At the SCAN level, monoclinic In6S7 [P21/m, no. 11] shows a volume of 23.3 Å³/atom. Experiment gives In6S7 (P21/m) a volume of 22.86 Å³/atom (diffraction). According to r²SCANh, triclinic Na2Be4(B2O5)(BO3)2 [P1, no. 1] has a volume of 9.5 Å³/atom. At the rVV10 level, L10 PtHg shows a volume of 18.7 Å³/atom. When it is measured, the volume is 16.88 Å³/atom (diffraction). At the PET-OMATPES (a learned potential that was trained on r²SCAN), at its own relaxed structure and not DFT's level, CsCl-type TlBr [Pm-3m] shows a volume of 31.9 Å³/atom. When TlBr (Pm-3m) is measured, the volume is 31.52 Å³/atom (diffraction). At the PBE0 level, rhombohedral TlBiTe2 [R-3m, no. 166] shows a volume of 35.6 Å³/atom. According to PBE, marcasite-type RuAs2 [Pnnm] has a volume of 17.2 Å³/atom. Measurements on RuAs2 (Pnnm) find a volume of 16.61 Å³/atom (diffraction). At the HSE06+D3 level, rhombohedral Li2BeF4 [R-3, no. 148] shows a volume of 10.5 Å³/atom. When it is measured, the volume is 10.82 Å³/atom (diffraction). At the revPBE level, fluorite-type HgF2 shows a volume of 15.6 Å³/atom. As measured, it has a volume of 14.17 Å³/atom (diffraction). At the optB88-vdW level, tetragonal Zn3P2S8 [P-4n2, no. 118] shows a volume of 21.5 Å³/atom. Experiment gives Zn3P2S8 (P-4n2) a volume of 21.31 Å³/atom (diffraction). According to PET-OMat (a learned potential that was trained on PBE), at its own relaxed structure and not DFT's, Ni3S2 [R32] has a volume of 13.3 Å³/atom. When it is measured, the volume is 13.50 Å³/atom (diffraction). At the LDA level, monoclinic Bi2CdS4 [C2/m, no. 12] shows a volume of 23.1 Å³/atom. According to HSE06, scheelite SrWO4 has a volume of 14.8 Å³/atom.